According to DFT-HSE06, Rb2Sn2O3 [R-3m] has a cell volume per atom of 23.7 Å^3/atom. When it is measured, the volume is 23.07 Å³/atom (diffraction).

At the DFT-r2SCAN level, Mn2FeSn3 [Cmmm, orthorhombic] shows a cell volume per atom of 19.3 Å^3/atom.